DFT (PBEsol) gives a (010)-oriented monoclinic InCu2ScO4 surface [C2/m] (film 4.9 angstroms in thickness) an electron affinity of 3.68 eV.
SevenNet-0+D3(BJ) (machine-learned potential) predicts that monoclinic BiSbTe3 [Cm] (remark: without LO-TO splitting) has a highest-frequency Γ mode without LO–TO splitting of 157 cm-1. In the lab, BiSbTe3 (alloy, R-3m) shows a highest zone-centre phonon of 155.5 cm⁻¹ (Raman).
AM05 gives rhombohedral BiLi2AsO6 [R3] a conduction-band effective mass of 0.48 m0.
vdW-DF-cx gives a (10-10)-oriented rhombohedral ordered Ta0.5Nb0.5C surface [R-3m] (film 3.7 angstroms in thickness) a density of states within about 0.2 eV of the Fermi energy of 0.487 states/eV per atom.